Benchmark for Mg8B5N10I (Imma)

Volume: experiment: 14.76 Å³/atom (diffraction) | calculated: r2SCAN 14.72 Å³/atom